When Co4Ge5 in P-4c2, no. 116 (non-spin-polarized) is calculated with r²SCAN, the V/N is 13.7 Å^3/atom.

We ran r²SCAN on Nd3Tb3CrBiTe in P-6, no. 174 (non-spin-polarized) and found that its enthalpy of formation is -0.51 eV atom⁻¹.

When Fe3RhAl4 in P4/mmm, no. 123 is calculated with r²SCAN, the V/N is 12.8 Å^3/atom.

We ran r²SCAN on zinc aluminum selenide in C2/m, no. 12 and found that its net spin moment is 0.00 μ_B/atom.

When LiCa2RhH5 in P4/mmm, no. 123 is calculated with r²SCAN, the calculated density is 3.37 g cm⁻³, the decomposition energy (negative if stable) is 1 meV atom⁻¹, the E_coh is 3.15 eV atom⁻¹ and the DOS at the Fermi level is 0.20 per eV per atom.

We ran the RPA on formation and cohesion (on r2SCAN's orbitals) on layered perovskite strontium orthotitanate and found that its atomisation energy per atom within the random phase approximation (RPA) is 5.82 eV atom⁻¹.

We ran r²SCAN on FeGa4Al in I4/mcm, no. 140 and found that its net spin moment is 0.28 μ_B/atom.

We ran r2SCAN+U on LaMoO4 in P4/nmm, no. 129 and found that its bulk modulus K is 48 GPa.

When thorium monosilicide in Cmcm, no. 63 is calculated with r²SCAN, the modulus of rigidity is 31 GPa and the Young's modulus E is 84 GPa.

When Bi3NiO6 in P-1 is calculated with r2SCAN+U+rVV10, the enthalpy of formation is -1.24 eV atom⁻¹.

When Pt2IrO6 in Pmn21, no. 31 is calculated with r²SCAN, the V/N is 10.7 Å^3/atom.

We ran r2SCAN+rVV10 on the (1 0 0) face of Hg3Cd4Te6I2 in Cm, no. 8 and found that its specific surface energy is 0.30 J/m^2.

We ran PET-MAD, harmonic, on a structure that the potential relaxed and DFT didn't on ZrSnGe in Cmcm, no. 63 and found that its minimum optical mode frequency at Γ from a machine-learning force field (MLFF, imaginary modes negative) is 81 cm^-1, its ω_max(Γ) (MLIP, no LO-TO splitting) is 207 cm^-1, its minimum phonon frequency over cell-doubling q-points with a machine-learned interatomic potential (negative values denote imaginary frequencies) is 48 cm^-1, its frequency of the most unstable phonon mode with a machine-learned interatomic potential (negative, or 0 if all modes are stable) is 0 cm^-1, its MLIP maximum phonon frequency is 225 cm^-1 and its mean phonon frequency ⟨ω⟩ (MLIP) is 140 cm^-1.

When HgCd4Te5 in R3m is calculated with G0W0@HSE06, the min. Eg^dir (G0W0, HSE06 start) is 1.31 eV and the minimum direct gap minus fundamental gap (G0W0 on HSE06) is 0.00 eV. When HgCd4Te5 (alloy, F-43m) is measured, the band gap is 1.05 eV (300 K, optical transmission).

When MgIrO4 in Pnc2, no. 30 is calculated with r²SCAN, the theoretical Eg is 0.00 eV.

When Zr3VO in Pm-3m, no. 221 is calculated with r²SCAN, the net spin moment is 0.00 μ_B/atom.